DFT results

Mn3PtPdNi7 [Pmmm], at 3 GPa; GGA-PBEsol; lattice constant a: 3.630 Å; lattice constant b: 3.646 Å; lattice constant c: 10.43 Å; density: 10.55 g/cm³; mean distance to the nearest neighbour: 2.477 Å; shortest distance from Pd to its first shell of neighbours: 2.573 Å
rhombohedral Fe6Si3N2 [R-3m, rhombohedral], at 6 GPa; GGA-PBEsol; lattice constant a: 3.380 Å; lattice constant c: 36.97 Å; density: 6.094 g/cm³; mean distance to the nearest neighbour: 1.899 Å; mean distance from the Si site to its first shell of neighbours: 2.242 Å
Nb3Ru [Pm-3n]; r²SCAN; lattice constant a: 5.139 Å; density: 9.292 g/cm³; mean distance to the nearest neighbour: 2.645 Å
trigonal Ag4CuIn3 [P3m1, trigonal]; r²SCAN; lattice constant a: 3.107 Å; lattice constant c: 18.18 Å; density: 9.171 g/cm³; mean distance to the nearest neighbour: 2.841 Å; shortest distance from Cu to its first shell of neighbours: 2.669 Å; longest distance from Cu to its first shell of neighbours: 2.724 Å
tetragonal Co2AlSn [P4/mmm, tetragonal], P4/mmm order with 33% unlike pairs; GGA-PBEsol; lattice constant a: 4.192 Å; lattice constant c: 2.977 Å; density: 8.366 g/cm³; mean distance to the nearest neighbour: 2.545 Å
alpha-cristobalite silica; HSE; lattice constant a: 5.064 Å; lattice constant c: 7.077 Å; density: 2.199 g/cm³; mean distance to the nearest neighbour: 1.609 Å [experiment: a = 4.957, c = 6.89 Å (α-cristobalite), density = 2.3 g/cm³ (cristobalite, tetragonal)]
cubic VReFe4 [F-43m, cubic]; GGA-PBEsol; lattice constant a: 6.472 Å; density: 11.29 g/cm³; mean distance to the nearest neighbour: 2.415 Å; shortest distance from Re to its first shell of neighbours: 2.684 Å; longest distance from Re to its first shell of neighbours: 2.802 Å
C6Cl4S4 [P21/c]; r²SCAN+D3(BJ); lattice constant a: 9.122 Å; lattice constant b: 3.815 Å; lattice constant c: 16.16 Å; density: 2.038 g/cm³; mean distance to the nearest neighbour: 1.561 Å; β of the conventional cell: 97.76 °
B11 TiAg [P4/nmm], +0.8% uniaxial strain along [110]; r²SCAN; lattice constant a: 2.904 Å; lattice constant c: 8.137 Å; density: 7.535 g/cm³; mean distance to the nearest neighbour: 2.843 Å; shortest distance from Ti to its first shell of neighbours: 2.781 Å; longest distance from Ti to its first shell of neighbours: 2.939 Å [experiment: unstrained TiAg (P4/nmm): a = 2.903 Å]
TiFe4Ir [F-43m], spins parallel; GGA-PBEsol; lattice constant a: 6.581 Å; density: 10.80 g/cm³; mean distance to the nearest neighbour: 2.458 Å
orthorhombic ordered Ga0.2Al0.8As0.8Sb0.2 [Imm2, orthorhombic], +1.5% biaxial strain in the (001) plane; HSE; lattice constant a: 4.145 Å; lattice constant b: 4.145 Å; lattice constant c: 28.38 Å; density: 4.080 g/cm³; mean distance to the nearest neighbour: 2.499 Å; shortest distance from As to its first shell of neighbours: 2.483 Å
trigonal ordered Ga0.5Al0.5Se0.75S0.25 [P3m1, trigonal], at 3 GPa; r²SCAN+D3(BJ); lattice constant a: 3.647 Å; lattice constant c: 30.75 Å; density: 4.335 g/cm³; mean distance to the nearest neighbour: 2.392 Å; shortest distance from Se to its first shell of neighbours: 2.404 Å; longest distance from Se to its first shell of neighbours: 2.421 Å
orthorhombic ZrMnIr [Imma, orthorhombic], +0.75% biaxial strain in the (001) plane; GGA-PBEsol; lattice constant a: 4.900 Å; lattice constant b: 5.345 Å; lattice constant c: 7.137 Å; density: 12.02 g/cm³; mean distance to the nearest neighbour: 2.639 Å; shortest distance from Ir to its first shell of neighbours: 2.544 Å
IrRh5Al8 [P2/m]; r²SCAN; lattice constant a: 7.150 Å; lattice constant b: 4.192 Å; lattice constant c: 7.265 Å; density: 7.479 g/cm³; mean distance to the nearest neighbour: 2.512 Å; β of the conventional cell: 109.8 °
rhombohedral ordered GeS0.25Te0.75 [R3m, rhombohedral], -0.5% biaxial strain in the (0001) plane; HSE; lattice constant a: 8.156 Å; lattice constant c: 10.95 Å; density: 5.568 g/cm³; mean distance to the nearest neighbour: 2.620 Å; shortest distance from Ge to its first shell of neighbours: 2.455 Å; longest distance from Ge to its first shell of neighbours: 3.199 Å
rhombohedral Ca4S3 [R-3m, rhombohedral]; r²SCAN; lattice constant a: 4.004 Å; lattice constant c: 39.41 Å; density: 2.336 g/cm³; mean distance to the nearest neighbour: 2.835 Å
W2GeSi3 [Cm]; r²SCAN; lattice constant a: 8.533 Å; lattice constant b: 3.241 Å; lattice constant c: 6.487 Å; density: 10.50 g/cm³; mean distance to the nearest neighbour: 2.599 Å; β of the conventional cell: 112.3 °
cubic ReSTe [F-43m, cubic], +2% biaxial strain in the (111) plane; r²SCAN; lattice constant a: 10.23 Å; density: 8.585 g/cm³; mean distance to the nearest neighbour: 2.499 Å; shortest distance from Re to its first shell of neighbours: 2.331 Å; longest distance from Re to its first shell of neighbours: 2.334 Å; strain normal to the (111) plane: -1.181 % [experiment: unstrained ReSTe (F-43m): a = 10.057 Å (diffraction)]
AuBe5-type UNi5; r²SCAN; lattice constant a: 6.696 Å; density: 11.76 g/cm³; mean distance to the nearest neighbour: 2.492 Å; shortest distance from U to its first shell of neighbours: 2.778 Å; longest distance from U to its first shell of neighbours: 2.899 Å [experiment: a = 6.78 Å (UNi5 type (AuBe5 type), cubic, X-ray diffraction), density = 11.31 g/cm³ (face-centered cubic)]
cubic CrAg3Se4 [P-43m, cubic]; GGA-PBEsol; lattice constant a: 6.075 Å; density: 5.120 g/cm³; mean distance to the nearest neighbour: 2.430 Å
MoGa [I41/amd]; r²SCAN; lattice constant a: 3.568 Å; lattice constant c: 19.21 Å; density: 8.995 g/cm³; mean distance to the nearest neighbour: 2.515 Å; shortest distance from Mo to another atom: 2.581 Å
cubic NbRuCo4 [F-43m, cubic], -0.75% biaxial strain in the (111) plane; GGA-PBEsol; lattice constant a: 6.562 Å; density: 10.10 g/cm³; mean distance to the nearest neighbour: 2.440 Å; shortest distance from Co to its first shell of neighbours: 2.301 Å; longest distance from Co to its first shell of neighbours: 2.343 Å; strain normal to the (111) plane: 0.646 %
orthorhombic Pt5Ga3 [Pbam, orthorhombic], -1% uniaxial strain along [001]; r²SCAN; lattice constant a: 5.552 Å; lattice constant b: 10.97 Å; lattice constant c: 3.906 Å; density: 16.54 g/cm³; mean distance to the nearest neighbour: 2.575 Å; shortest distance from Ga to its first shell of neighbours: 2.541 Å
monoclinic SrGe2I6 [C2/m, monoclinic]; r²SCAN+rVV10; lattice constant a: 18.61 Å; lattice constant b: 4.380 Å; lattice constant c: 8.838 Å; density: 4.676 g/cm³; mean distance to the nearest neighbour: 3.029 Å; β of the conventional cell: 101.4 °